First-principles data

Mg₅Mo₂O₈ (I4/mmm, no. 139)
functional: r2SCAN+U
highest magnetic moment on any atom: 1.69 Bohr magnetons
magnetisation μ_0M: 0.00 T
energy of the lowest non-ferromagnetic order relative to the ferromagnetic state: -200 meV per magnetic atom

YCoGe (Pnma)
functional: r2SCAN
highest magnetic moment on any atom: 1.35 Bohr magnetons
magnetisation μ_0M: 0.00 T
magnitude of the spin polarisation of the Fermi-level density of states: 0.00 %
energy of the lowest non-ferromagnetic order relative to the ferromagnetic state: -66 meV per magnetic atom

Y₂Ni₂O₅ (I4/mmm, no. 139)
functional: r2SCAN+U
highest magnetic moment on any atom: 1.65 Bohr magnetons
magnetisation μ_0M: 0.00 T
energy of the lowest non-ferromagnetic order relative to the ferromagnetic state: -53 meV per magnetic atom

Y2W2O7 (Imma)
functional: r2SCAN+U
highest magnetic moment on any atom: 0.96 Bohr magnetons
magnetisation μ_0M: 0.17 T
energy of the lowest non-ferromagnetic order relative to the ferromagnetic state: -10 meV per magnetic atom

NiCo3S4 (P-42m)
functional: r2SCAN+rVV10
remark: the magnetic order is undecided
highest magnetic moment on any atom: 1.55 Bohr magnetons
magnetisation μ_0M: 0.00 T
magnitude of the spin polarisation of the Fermi-level density of states: 0.00 %

Cu₃ZrO₅ (P-1, no. 2)
functional: r2SCAN
highest magnetic moment on any atom: 0.60 Bohr magnetons
magnetisation μ_0M: 0.00 T
energy of the lowest non-ferromagnetic order relative to the ferromagnetic state: -47 meV per magnetic atom

Li₂Cr₂B₄O₉(OH)₃ (Pc, no. 7)
functional: r2SCAN+U
highest magnetic moment on any atom: 2.39 Bohr magnetons
magnetisation μ_0M: 0.00 T
energy of the lowest non-ferromagnetic order relative to the ferromagnetic state: -15 meV per magnetic atom

Ba8CeSnIr4O24 (R-3m)
functional: r2SCAN
remark: the magnetic order is undecided
highest magnetic moment on any atom: 1.00 Bohr magnetons
magnetisation μ_0M: 0.00 T

Er2Mn3Rh4B6 (R-3m)
functional: r2SCAN
remark: 4f moments left out
highest magnetic moment on any atom: 3.78 Bohr magnetons
magnetisation μ_0M: 0.00 T
magnitude of the spin polarisation of the Fermi-level density of states: 0.00 %
energy of the lowest non-ferromagnetic order relative to the ferromagnetic state: -116 meV per magnetic atom

GaV₄O₁₀ (C2/m, no. 12)
functional: r2SCAN
remark: the magnetic order is undecided
highest magnetic moment on any atom: 0.23 Bohr magnetons
magnetisation μ_0M: 0.00 T
magnitude of the spin polarisation of the Fermi-level density of states: 0.00 %
energy of the lowest non-ferromagnetic order relative to the ferromagnetic state: -1 meV per magnetic atom

Fe2ScMoO6 (R3)
functional: r2SCAN+U
highest magnetic moment on any atom: 3.94 Bohr magnetons
magnetisation μ_0M: 0.00 T
energy of the lowest non-ferromagnetic order relative to the ferromagnetic state: -163 meV per magnetic atom

NaBiMgIrO6 (R3)
functional: HSE06
highest magnetic moment on any atom: 1.14 Bohr magnetons
magnetisation μ_0M: 0.00 T
energy of the lowest non-ferromagnetic order relative to the ferromagnetic state: -51.5 meV per magnetic atom

K4Cr4Te7Se (R3m)
functional: r2SCAN+rVV10
remark: the magnetic order is undecided
highest magnetic moment on any atom: 3.20 Bohr magnetons
magnetisation μ_0M: 0.31 T
energy of the lowest non-ferromagnetic order relative to the ferromagnetic state: 0.0 meV per magnetic atom

BaFe₁₂O₁₉ (P6₃mc, no. 186)
functional: HSE06
remark: the magnetic order is undecided
highest magnetic moment on any atom: 3.99 Bohr magnetons
magnetisation μ_0M: 0.67 T
energy of the lowest non-ferromagnetic order relative to the ferromagnetic state: -221 meV per magnetic atom
experimental value: BaFe12O19 (M-type hexagonal ferrite, P63/mmc): saturation magnetisation = 0.478 T (293 K); BaFe12O19 (P63/mmc): ordered moment = 4.27 μB (single crystal, for Fe, 4 K, single-crystal neutron diffraction)

MoO (Pm-3m, no. 221)
functional: r2SCAN
highest magnetic moment on any atom: 0.52 Bohr magnetons
magnetisation μ_0M: 0.00 T
magnitude of the spin polarisation of the Fermi-level density of states: 0.00 %
energy of the lowest non-ferromagnetic order relative to the ferromagnetic state: -27 meV per magnetic atom

Y₂MnBBi (Cmm2, no. 35)
functional: r2SCAN+rVV10
remark: the magnetic order is undecided
highest magnetic moment on any atom: 3.89 Bohr magnetons
magnetisation μ_0M: 0.19 T
magnitude of the spin polarisation of the Fermi-level density of states: 6 %
energy of the lowest non-ferromagnetic order relative to the ferromagnetic state: -89 meV per magnetic atom

Mn7Ge3 (Cmcm)
functional: r2SCAN+rVV10
highest magnetic moment on any atom: 3.75 Bohr magnetons
magnetisation μ_0M: 0.00 T
magnitude of the spin polarisation of the Fermi-level density of states: 0.00 %
energy of the lowest non-ferromagnetic order relative to the ferromagnetic state: -53.2 meV per magnetic atom

BaMnCrO₆ (Pmc2₁, no. 26)
functional: r2SCAN+U
highest magnetic moment on any atom: 2.58 Bohr magnetons
magnetisation μ_0M: 0.00 T
energy of the lowest non-ferromagnetic order relative to the ferromagnetic state: -14 meV per magnetic atom

(H₃O)Fe₂O(AsF₆)₄F (Pm, no. 6)
functional: r2SCAN+U+rVV10
highest magnetic moment on any atom: 3.77 Bohr magnetons
magnetisation μ_0M: 0.00 T
energy of the lowest non-ferromagnetic order relative to the ferromagnetic state: -172 meV per magnetic atom

Lu₈Zr₂V₂Mo₃Fe₁₅ (R-3m, no. 166)
functional: r2SCAN
highest magnetic moment on any atom: 2.52 Bohr magnetons
magnetisation μ_0M: 0.00 T
magnitude of the spin polarisation of the Fermi-level density of states: 0.00 %

CuMgCrTe₃ (R3m, no. 160)
functional: r2SCAN+rVV10
remark: the magnetic order is undecided
highest magnetic moment on any atom: 3.33 Bohr magnetons
magnetisation μ_0M: 0.25 T
magnitude of the spin polarisation of the Fermi-level density of states: 48 %
energy of the lowest non-ferromagnetic order relative to the ferromagnetic state: 1 meV per magnetic atom

LaMnHfO₅ (Cc, no. 9)
functional: r2SCAN+U
highest magnetic moment on any atom: 3.32 Bohr magnetons
magnetisation μ_0M: 0.48 T
energy of the lowest non-ferromagnetic order relative to the ferromagnetic state: 2 meV per magnetic atom

CuFeO2 (R3c)
functional: r2SCAN+U
highest magnetic moment on any atom: 3.75 Bohr magnetons
magnetisation μ_0M: 0.00 T
energy of the lowest non-ferromagnetic order relative to the ferromagnetic state: -177 meV per magnetic atom
experimental value: CuFeO2 (delafosite, R-3m): ordered moment = 4.4 μB (for Fe); CuFeO2 (delafossite, rhombohedral, R-3m): saturation moment per atom = 1.25 μB (powder, in a saturating field, 8 K, pulsed-field magnetization)

MgMnScO₄ (C2/c, no. 15)
functional: r2SCAN+U
highest magnetic moment on any atom: 3.34 Bohr magnetons
magnetisation μ_0M: 0.00 T
energy of the lowest non-ferromagnetic order relative to the ferromagnetic state: -29 meV per magnetic atom

CoFeSe₃ (Pmn2₁, no. 31)
functional: r2SCAN+rVV10
highest magnetic moment on any atom: 3.13 Bohr magnetons
magnetisation μ_0M: 0.11 T
magnitude of the spin polarisation of the Fermi-level density of states: 47 %

NiCrF₇ (I4/m, no. 87)
functional: r2SCAN+U+rVV10
remark: the magnetic order is undecided
highest magnetic moment on any atom: 1.44 Bohr magnetons
magnetisation μ_0M: 0.34 T
magnitude of the spin polarisation of the Fermi-level density of states: 100 %
energy of the lowest non-ferromagnetic order relative to the ferromagnetic state: 0.6 meV per magnetic atom

NiSe₄ (P2₁/c, no. 14)
functional: r2SCAN+rVV10
highest magnetic moment on any atom: 0.25 Bohr magnetons
magnetisation μ_0M: 0.02 T
magnitude of the spin polarisation of the Fermi-level density of states: 20 %

Mg₂VO₃ (P2₁/m, no. 11)
functional: r2SCAN+U
highest magnetic moment on any atom: 2.19 Bohr magnetons
magnetisation μ_0M: 0.00 T
energy of the lowest non-ferromagnetic order relative to the ferromagnetic state: -197 meV per magnetic atom

Li₃Mn₂(CO₃)₃F (Cc, no. 9)
functional: r2SCAN+U
highest magnetic moment on any atom: 4.26 Bohr magnetons
magnetisation μ_0M: 0.00 T
energy of the lowest non-ferromagnetic order relative to the ferromagnetic state: -7 meV per magnetic atom

ScHfFe6 (P-6m2)
functional: r2SCAN
highest magnetic moment on any atom: 2.66 Bohr magnetons
magnetisation μ_0M: 1.26 T
magnitude of the spin polarisation of the Fermi-level density of states: 26 %
energy of the lowest non-ferromagnetic order relative to the ferromagnetic state: 75 meV per magnetic atom

MnSc₂HfSe₆ (Fdd2, no. 43)
functional: r2SCAN+rVV10
highest magnetic moment on any atom: 4.36 Bohr magnetons
magnetisation μ_0M: 0.00 T
energy of the lowest non-ferromagnetic order relative to the ferromagnetic state: -3 meV per magnetic atom

Ba₈Cu₃Nb₅O₂₄ (Amm2, no. 38)
functional: r2SCAN
highest magnetic moment on any atom: 0.57 Bohr magnetons
magnetisation μ_0M: 0.00 T
magnitude of the spin polarisation of the Fermi-level density of states: 0.00 %